Calculated properties

[DFT (PBEsol)] Mo4CoSi (space group I422): DOS within ~0.2 eV of EF = 0.980 states/eV per atom, G_VRH = 113.0 GPa, Young's modulus (Voigt–Reuss–Hill average) = 297.8 GPa, single-crystal elastic constant C11 = 411.4 GPa, single-crystal elastic constant C12 = 202.0 GPa, single-crystal elastic constant C13 = 213.1 GPa
[rigid-ion Morse (force field)] TiGeO4 (space group I-4m2), ε_biax = -1% in the (001) plane: elastic strain energy = 2.336 meV atom⁻¹, direction-averaged in-plane stress σip (positive for tension) = -3.479 GPa
[PBEsol+DMFT] D022 VPd3: long-time d-shell moment in the paramagnet (maximum over sites) = 1.069 Bohr magnetons, max. instantaneous d moment = 2.211 Bohr magnetons, ratio of the quasiparticle effective mass to the band mass = 1.823
[HSE06 hybrid DFT] Ni-Pt-Al compound NiPt3Al8 (space group Pm-3m): compression modulus = 135 GPa
[DFT (PBEsol)] Co2AlSi2 (space group P-3m1): formation energy per atom = -0.62 eV per atom
[MS-B86bl] V-Pd compound V5Pd (space group Cmmm), -2.25% [001] uniaxial strain: DOS within ~0.2 eV of EF = 0.889 states/eV per atom
[r2SCAN meta-GGA] CaAl2Te4 (space group P4/nbm), +0.5% biaxial strain in the (001) plane (remark: without LO-TO splitting): highest-frequency Γ mode without LO–TO splitting = 371 cm⁻¹
[r2SCAN meta-GGA] LaRh2B2C (space group I4/mmm), lattice fixed to that of LaRh2B2N: mean nearest-neighbor separation = 1.930 Å, avg. NN distance at the C site (2 neighbors) = 1.479 Å
[HISS+SOC] BaSrMgAs2 (barium strontium magnesium arsenide) (space group Cmc2_1), pressure: 1 GPa: calculated energy band gap = 1.67 eV
[DFT-LDA] TiV2CN2 (space group P-3m1), lattice fixed to that of TiNb2CN2: DOS within ~0.2 eV of EF = 0.797 states/eV per atom
[DFT (PBEsol)] Li2SiSe3 (space group Cc): frequency of the lowest Γ-point optical mode (negative values denote imaginary frequencies) = 53.16 cm⁻¹, average high-frequency dielectric constant = 5.309, orientationally averaged refractive index in the long-wavelength limit = 2.304
[OFR2] MoN (space group Pnma): volume = 10.0 A^3/atom [expt.: MoN (P63mc): volume 10.01 Å³/atom (diffraction)]
[PET-MAD-S 1.6 (machine-learned potential)] MgB2SiO6 (space group R-3): G_VRH = 119.0 GPa, Young's modulus (Voigt–Reuss–Hill average) = 289.6 GPa, single-crystal elastic constant C11 = 456.8 GPa, single-crystal elastic constant C12 = 108.3 GPa, single-crystal elastic constant C13 = 56.99 GPa, single-crystal elastic constant C33 = 252.3 GPa
[SevenNet-0 (machine-learned potential)] Pb6SnSe7 (space group I4/mmm): frequency of the lowest Γ-point optical mode (negative values denote imaginary frequencies) = -53.24 cm⁻¹
[PET-OMat-S (machine-learned potential)] Mg-Zn-In compound MgZnIn (space group F-43m): longitudinal sound velocity vl (polycrystalline) = 3.788 km s⁻¹, shear sound speed (polycrystalline) = 2.037 km s⁻¹, Debye temperature from elastic constants = 240.1 K
[r2SCAN meta-GGA] Li2O (space group Fm-3m), -0.5% uniaxial strain along [001]: volume = 7.9 A^3/atom [expt.: unstrained Li2O (Fm-3m): volume 8.23 Å³/atom (diffraction)]
[HSE06 hybrid DFT] Ga2BiAsO8 (space group Cmmm), on the lattice of Ga2BiSbO8: calculated min. direct gap = 0.673 eV
[r2SCAN meta-GGA] In2GaAlSbP3 (space group Pm): density ρ = 4.499 g/cm3, mean nearest-neighbor separation = 2.451 Å, a-axis lattice constant = 6.767 Å, lattice parameter b = 4.125 Å, cell length c = 7.154 Å, cell angle beta (conventional cell) = 90.28 degrees
[HSE06 hybrid DFT] ScAgSe2 (scandium silver selenide) (space group C2/m): highest phonon frequency at q = 0 for the cell used in the calculation = 271.3 cm⁻¹
[RPA@r²SCAN] HfTiBS (space group P-3m1): formation energy per atom = -1.23 eV per atom
[revTPSS] tetra-auricupride (AuCu), -2.4% strain along [001], no Poisson relaxation: DOS within ~0.2 eV of EF = 0.286 states/eV per atom
[DFT (PBEsol)] Hf-Zr-Mo-Cu compound HfZrMoCu (space group P4mm): ρ(300 K) = 26.3 micro-ohm cm
[PET-OMat-S (machine-learned potential)] SbB3N4 (space group P-4m2): frequency of the lowest Γ-point optical mode (negative values denote imaginary frequencies) = 65.89 cm⁻¹
[DFT (PBEsol)] RbHgF (rubidium mercury fluoride) (space group P4/nmm): volume = 25.2 A^3/atom
[HSE06 hybrid DFT] NaAg2BiBr3Cl3 (space group P1): calculated min. direct gap = 3.727 eV
[DFT (PBEsol)] Ti2ZnSi (titanium zinc silicide) (space group P4/mmm): ρ(300 K) = 17.4 micro-ohm cm
[HSE06 hybrid DFT] Zn2N (zinc nitride) (space group Pnnm): frequency of the lowest Γ-point optical mode (negative values denote imaginary frequencies) = -78.52 cm⁻¹
[HSE06 hybrid DFT] In3Al2PSb4 (space group R3m): formation energy per atom = -0.26 eV per atom
[DFT (PBEsol)] KAlO2 (space group P63/mmc): volume = 11.1 A^3/atom [expt.: KAlO2 (Pbca): volume 14.35 Å³/atom (diffraction)]
[DFT-LDA] Zr2InN (zirconium indium nitride) (space group R3m): DOS within ~0.2 eV of EF = 0.464 states/eV per atom, average Fermi velocity = 3.682 10⁵ m/s
[PET-OMat-S (machine-learned potential)] La2SnTe (lanthanum tin telluride) (space group R-3m): compression modulus = 45 GPa
[DFT (PBEsol)] Sr4MgTe5 (strontium magnesium telluride) (space group R-3m): hole conductivity effective mass (directional harmonic mean) = 0.351 m₀, G_VRH = 21.07 GPa, Young's modulus (Voigt–Reuss–Hill average) = 53.34 GPa, single-crystal elastic constant C11 = 61.81 GPa, single-crystal elastic constant C12 = 23.78 GPa